According to DFT (PBEsol), Ti2TaHfO8 (C2/m, #12) (+3% biaxial strain in the (001) plane) has a mean density of states in a window of roughly ±0.4 eV centred on E_F of 0.497 states/eV per atom, a spin polarization near E_F of 49.75 %, a maximum site-projected spin moment of 0.375 Bohr magnetons, an E_strain of 18.84 meV per atom and a ⟨σ_∥⟩ (tension positive) of 9.163 GPa.
According to HSE06+D3, C30H18 (P21/c) (at 6 GPa) has a unit cell dimension a of 8.852 angstrom, a unit cell dimension b of 13.54 angstrom, a lattice parameter c of 6.138 angstrom, a ρ of 1.739 g/cc, an average nearest-neighbour interatomic distance of 1.155 angstrom and a minimum distance from C to its nearest neighbors of 1.073 angstrom. When C30H18 (P21/c) is measured, a = 9.315, b = 14.983, c = 6.506 Å (single crystal, 100 K, single-crystal diffraction, on the paper's own axes).
At the r2SCAN+D3(BJ) level, SnW3Se8 (P-6m2, #187) shows a ρ of 8.284 g/cc, an average nearest-neighbour interatomic distance of 2.583 angstrom, a unit cell dimension a of 3.387 angstrom, a lattice parameter c of 26.27 angstrom and an average Sn-site bond length (6 nearest neighbors) of 2.684 angstrom.
According to DFT (r2SCAN), GeSn8C3 (P3m1) has a ρ of 6.192 g/cc, an average nearest-neighbour interatomic distance of 2.328 angstrom, a unit cell dimension a of 3.456 angstrom, a lattice parameter c of 27.44 angstrom and an average distance from the Sn site to its first coordination shell of 2.743 angstrom.
At the DFT (r2SCAN) level, Pt6AgAu (P4/mmm) (+3% biaxial strain in the (001) plane) (remark: doubtful) shows an E_strain of 15.23 meV per atom.
At the DFT (PBEsol) level, Al4CO4 (Cmc21, #36) (-1% biaxial strain in the (001) plane) shows a volume per atom of 12.3 Å^3/atom. In experiments on unstrained Al4CO4 (Cmc21), the volume is 12.46 Å³/atom (diffraction).
According to DFT (PBEsol), NiPt2Nb (I4/mmm, #139) has a lowest q = 0 optical phonon frequency ν_opt (minus sign if imaginary) of 121.2 cm-1.
According to SCAN0, KLiNb2O6 (Amm2) has a theoretical min. direct gap of 5.363 eV.
At the DFT (PBEsol) level, FeTi2SmN (P4/mmm, #123) (at 3 GPa) shows a mean density of states in a window of roughly ±0.2 eV centred on E_F of 2.523 states/eV per atom, a spin polarization near E_F of 50.81 % and a maximum site-projected spin moment of 5.145 Bohr magnetons.
According to PBEsol+DMFT, NiFe3Si4 (R3, #146) (at 5 GPa) has a largest persistent d-electron local moment in the paramagnet of 0.392 Bohr magnetons, a highest instantaneous on-site magnetic moment of the d electrons of 1.630 Bohr magnetons and a mass enhancement m*/m of 1.499.
According to DFT (r2SCAN), VAu3NaTe4 (P-43m, #215) has a ρ of 7.154 g/cc, an average nearest-neighbour interatomic distance of 2.705 angstrom, a unit cell dimension a of 6.485 angstrom and an average V-site bond length (4 nearest neighbors) of 2.618 angstrom.
At the SevenNet-0+D3(BJ) (machine-learned potential) level, InCdAsTe (R3m, #160) shows a G_Hill of 11.33 GPa, an E_VRH of 31.20 GPa, a C11 of 56.41 GPa, a C12 of 32.57 GPa, a C13 of 33.47 GPa and a C33 of 68.75 GPa.
According to AM05, Mg3Pt2 (P-3m1, #164) has a bulk modulus K of 93 GPa.
At the DFT (PBEsol) level, Ag8Tl (I4/mmm) shows a volume per atom of 17.4 Å^3/atom.
At the SevenNet-l3i5 (machine-learned potential) level, FeTiN (P4/nmm, #129) shows a lowest q = 0 optical phonon frequency ν_opt (minus sign if imaginary) of 148.9 cm-1.
At the DFT (PBEsol) level, Hg4KRbCs6P4 (Cm, #8) shows an electron effective mass of 1.01 m0.
According to PET-OMat-S (machine-learned potential), SnZnMn6N2 (P4/mmm, #123) has a volume per atom of 11.6 Å^3/atom.
At the DFT (PBEsol) level, Sn2Mo15Se19 (R-3c, #167) (-2% biaxial strain in the (0001) plane) (remark: without LO-TO splitting) shows a top zone-centre optical mode of 317 cm-1.
According to DFT (r2SCAN), MoCo (Pm-3m) (remark: not the ground state; doubtful) has an E_VRH of 135.1 GPa.
According to hybrid DFT (HSE06), Ca4Mn4P4CN3 (I4mm) has a magnetic moment per atom of 0.54 Bohr magnetons per atom.
At the r2SCAN-L level, Sn2HfSiO8 (Pmmn, #59) shows a hole effective mass m_h* harmonically averaged over directions of 1.771 m0.
At the optB88-vdW level, Ti5Ru3 (P4/mmm) (+1.6% biaxial strain in the (100) plane) shows a mean density of states in a window of roughly ±0.2 eV centred on E_F of 0.736 states/eV per atom.
According to mBJ, rutile TiO2 (P42/mnm, #136) has a theoretical bandgap of 2.71 eV. As measured, TiO2 (P42/mnm) has a band gap of 3.0 eV (rutile, bulk).
At the DFT (r2SCAN) level, CuAu2Sb (P4/mmm, #123) shows a ΔE_f of 0.12 eV/atom.
According to SevenNet-0+D3(BJ) (machine-learned potential), AgH4C2N3Te2 (P21/c, #14) (remark: doubtful: it relaxed to a cell whose proportions differ from the given one's by over 8%) has a bulk modulus K of 19 GPa.
According to DFT (r2SCAN), Co2SrBa3O9 (P-3m1, #164) (on the lattice of Ba3SrIr2O9) has a maximum site-projected spin moment of 1.388 Bohr magnetons.
At the hybrid DFT (HSE06) level, Fe3B (Pnma, #62) (+2% biaxial strain in the (010) plane) shows a theoretical bandgap of 0.00 eV.
At the DFT (PBEsol) level, corundum-type Ga2O3 (-1.2% biaxial strain in the (10-10) plane) shows an E_strain of 3.460 meV per atom and a ⟨σ_∥⟩ (tension positive) of -4.486 GPa.
According to DFT (LDA), Ni2MoCrTi4 (P4/mmm, #123) has a ΔE_f of -0.27 eV/atom.
At the r2SCAN+D3(BJ) level, SeO2 (Fm-3m) shows a G_Hill of 61.85 GPa, an E_VRH of 167.4 GPa, a total energy with respect to the P1 structure of 719.0 meV per atom, a ν_VRH of 0.353 and a polycrystalline longitudinal elastic wave velocity v_l of 6.867 km/s.
According to PET-MAD-S 1.6 (machine-learned potential), Pb6Mg4Se4TeS5 (Pm) has a lowest q = 0 optical phonon frequency ν_opt (minus sign if imaginary) of 30.58 cm-1.
At the DFT (r2SCAN) level, rhombohedral SrUO4 shows a volume per atom of 13.7 Å^3/atom.